crystal  symmetry  case  theory  remark  result  measured
EuFeGe3  I4mm  -  SevenNet-l3i5 (machine-learned potential)  without LO-TO splitting  highest phonon wavenumber at q = 0 (without LO–TO splitting) 274 cm⁻¹  -
tetragonal MnGaSi  I4/mmm, #139  +2% biaxial strain in the (001) plane, other dimensions held  HISS  -  calculated VBM–CBM gap 0.00 eV  -
orthorhombic BaCuZn₂Ga  Imm2, #44  on the lattice of BaAgZn2Ga  r2SCAN meta-GGA  -  DOS near EF (about ±0.2 eV) 0.442 states/eV per atom; Drude plasma energy ħω_p averaged over directions 4.119 eV; orientationally averaged ρλ figure of merit 20.16 10⁻¹⁶ Ω m²  -
Ta3NbN4O4  P1  -  DFT (PBEsol)  -  enthalpy of formation -2.00 eV/atom  -
rhombohedral KVCl₆  R3̄, #148  -  DFT-LDA  doubtful  conduction-band effective mass 2.04 m_0  -
orthorhombic HfTiC₂  Pmmn, #59  -  rev-vdW-DF2  -  enthalpy of formation -1.02 eV/atom  -
scheelite LaNbO₄  -  -  MACE-MPA-0 (machine-learned potential)  -  mean atomic volume 14.5 Å³ per atom  LaNbO4 (C2/c): volume 13.85 Å³/atom (diffraction)
trigonal Hf₅S₃Se₅Te₂  P3m1, #156  +1.5% biaxial strain in the (0001) plane  r2SCAN+D3(BJ)  -  lowest zone-centre optic mode frequency (negative when imaginary) 11.68 cm⁻¹  -
Ca2SnO4  Pbam  -3% biaxial strain in the (001) plane  r2SCAN meta-GGA  -  lowest zone-centre optic mode frequency (negative when imaginary) 113.4 cm⁻¹  -
trigonal GaAl₅NAs₅  P3m1, #156  -  GFN1-xTB (tight binding)  doubtful: the cell is unstable against strain in DFT  B0 69 GPa  -
tetragonal LuCoIrGe₂  I4̄m2, #119  -1.5% biaxial strain in the (001) plane  HSE06 hybrid DFT  -  DOS near EF (about ±0.2 eV) 0.224 states/eV per atom; elastic strain energy 6.665 meV per atom; average in-plane normal stress (+ tensile, − compressive) -4.410 GPa  -
orthorhombic ScIn₂AlN₄  Cmmm, #65  -1% uniaxial strain along [001]  HSE06 hybrid DFT  -  calculated smallest direct gap 2.243 eV  -
rhombohedral Cd₃Mg₂S₄Se  R3m, #160  -  HSE06 hybrid DFT  -  lowest zone-centre optic mode frequency (negative when imaginary) 29.38 cm⁻¹  -
Rb2BiIO6  Fm-3m  -  TASK  doubtful  hole effective mass (harmonic mean over directions) 1.540 m_0  -
monoclinic CaO₂  C2/c, #15  +2% uniaxial strain along [010]  r2SCAN meta-GGA  -  mean atomic volume 12.4 Å³ per atom  -
trigonal MgZn₂O₃  P3m1, #156  -  DFT (PBEsol)  -  mean atomic volume 11.8 Å³ per atom  -